Computed values

Within DFT-r2SCAN, NiPt15Se16 (space group No. 69) is found to have a shear modulus of 25 GPa and a Young's modulus of 70 GPa. Within DFT-HSE06, HfN2Zn (space group No. 33) is found to have a calculated least direct gap of 4.30 eV. Bi14Br16Pd (space group No. 2) was studied in r2SCAN+rVV10, where its volume equals 34 Å³ per atom. As measured, it has a volume of 35.04 Å³/atom (diffraction). The (103) surface of ThCu2Si2 (space group I4/mmm) was studied in DFT-r2SCAN, where its surface energy equals 1.3 J/m². Sn3Ti5 (space group No. 193) was studied in DFT-r2SCAN, where its energy of formation equals -0.4 eV per atom. The (10-14) facet of IrO3 (space group No. 167) was studied in DFT-r2SCAN, where its surface energy equals 1.0 J/m². Within r2SCANh, Ag7La8NaO16 (space group No. 2) is found to have a net moment of 0.0 μB per atom. The (10-10) surface of BaZnOSe (space group P63mc) was studied in DFT-r2SCAN, where its surface energy equals 0.4 J/m².